DFT results

* CsK2Au3Sb2 (space group R-3m, No. 166), Te_i: the study of a defect (r²SCAN+rVV10, against HSE06's band edges) ΔHf of the defect at EF = E_VBM + Eg/2 in its most favorable growth limit 1.96 eV, interstitial formation energy at mid-gap (elemental reference) 0.84 eV
* Sr7MgMn4Sb4O24 (space group P1, No. 1): r2SCAN maximum local moment m_max 3.26 μB, net magnetization 0.38 T, energy of the lowest non-ferromagnetic order relative to the ferromagnetic state 4 meV per magnetic atom
* AgGaSeS (space group Cc): r²SCANh calculated direct band gap 1.84 eV, calculated fundamental gap including spin–orbit effects 1.82 eV, calculated density 5.20 g cm⁻³, formation energy ΔEcp relative to the most competing phases 3 meV atom⁻¹; vs experiment: AgGaSeS (alloy, I-42d): band gap = 2.33 eV (nanostructure, UV-vis absorption edge extrapolation)
* RhZn15Sn16Sb32 (space group P-4, No. 81): HSEsol cell volume per atom 30.7 Å³/atom
* CuGaTeSe (space group Cc): r2SCAN G 30 GPa, Young's modulus of elasticity 78 GPa
* Cu2HgSiSeS3 (space group Cm, No. 8): r2SCAN incompressibility 76 GPa
* (010)-oriented CaSn surface (space group Cmcm, No. 63): RPBE ΔE_N (RPBE) 0.45 eV
* La3Ga4Ge4 (space group Immm), neutral Ga vacancy: r²SCAN+rVV10 change in total cell magnetization due to one vacancy 0.00 μB
* SnF2 (space group Fm-3m, No. 225): PBE0 net magnetization 0.00 μ_B/atom
* (011)-oriented Sr2GeSe4 surface (space group P2_1/m, No. 11): r²SCAN+rVV10 surface energy per unit area 0.39 J m-2
* ScHfSb (space group P4/nmm): r²SCAN+rVV10 net magnetization 0.00 μ_B/atom
* ZrNbN2 (space group P63/mmc), neutral N vacancy, N-rich: r2SCAN E_f 1.91 eV
* Ca2SnGe2 (space group P4/mbm, No. 127): r2SCAN heat of formation -0.62 eV/atom
* (113)-oriented ordered GaSb0.5P0.5 surface (space group P-4m2, No. 115): r2SCAN surface energy per unit area 0.65 J m-2
* GeTe2 (space group P-3m1): vdW-DF3-opt2 calculated density 6.56 g cm⁻³, formation energy ΔEcp relative to the most competing phases 79 meV atom⁻¹, DOS at the Fermi level 0.59 per eV per atom
* Ba3Dy4O9 (space group R32, No. 155): r2SCAN (remark: 4f levels left out) calculated bandgap 3.80 eV